zinc-blende lithium iodide
functional: GW (G0W0 from PBE)
computed band gap: 6.38 eV
observed: LiI (Fm-3m): band gap 6.0 eV

InTi2 [I4/mmm]
functional: PET-OMAD-S (machine-learned potential)
volume: 18.1 Å³ per atom

hawleyite (cadmium sulfide), at 8 GPa
functional: PBEsol
mean electron effective mass: 0.13 electron masses
observed: CdS (P63mc) at ambient pressure: electron mass 0.21 m_e (average weighted mass)

rock-salt sodium chloride, +1.6% [110] uniaxial strain
functional: PBEsol
lowest optical phonon at the zone centre (negative if imaginary): 162.9 cm⁻¹

C2SiW [P63mc]
functional: revPBE
density of states within about 0.2 eV of the Fermi level: 0.351 states/eV per atom

zircon-type hafnium silicate, at 6 GPa
functional: PBEsol
volume: 10.5 Å³ per atom
observed: HfSiO4 (I41/amd) at ambient pressure: volume 10.73 Å³/atom (diffraction)

β′-AgMg
functional: TPSS
volume: 18.1 Å³ per atom
observed: volume 16.85 Å³/atom (diffraction)

thallium chloride (TlCl) [Fm-3m]
functional: PBEsol
remark: without LO-TO splitting
highest zone-center phonon frequency: 77 cm⁻¹
observed: TlCl (Pm-3m): zone-centre TO phonon 64 cm⁻¹ (far-infrared spectroscopy)